Crystal & Space group & System & Theory & Result & measured \\
\hline
orthorhombic ordered In0.2Ga0.4Al0.4As & Imm2 & - & HSE06@PBE & calculated smallest direct gap 1.143 eV & - \\
NbSiC2 & P3m1 & - & PBE+SOC & density of states within about 0.4 eV of the Fermi level 0.410 states/eV per atom & - \\
orthorhombic GaAl2P3 & Imm2 & on the lattice of GaAl2As3 & PBEsol & bulk modulus 50 GPa & - \\
trigonal PbSiGe2 & P3m1 & - & r2SCAN & density of states within about 0.4 eV of the Fermi level 0.139 states/eV per atom & - \\
cubic caesium aluminate & Fd-3m & +2% biaxial strain in the (001) plane, other dimensions held & HSE06@PBE & calculated band gap 5.9 eV & - \\
orthorhombic ordered Hf0.25Zr0.25Ti0.5O2 & Pmmm & - & HSEsol & calculated band gap 3.3 eV & - \\
Cd4Se2STe & Pmm2 & +3% uniaxial strain along [100] & PET-OMAD-S (machine-learned potential) & energy relative to the unstrained cell 3.500 meV/atom; uniaxial stress, positive in tension 1.292 GPa & - \\
orthorhombic zirconium(IV) silicate & Cmmm & - & LDA & volume 10 Å³/atom & ZrSiO4 (I41/amd): volume 10.94 Å³/atom (diffraction) \\
Cd3TeS2 & Cmc21 & +3.6% uniaxial strain along [100] & r2SCAN & volume 29 Å³/atom & - \\
tetragonal ordered CsPbCl1.5Br1.5 & P-4m2 & at 1 GPa & PBEsol & change in volume -3.897 % & - \\
HfGeN2 & C2/m & - & WC & calculated band gap 0.0 eV & - \\
wurtzite AlP & P63mc & - & HSE06 & calculated smallest direct gap 3.171 eV & AlP (zincblende, F-43m): smallest direct gap 3.63 eV (at zone centre, extrapolated to 0 K) \\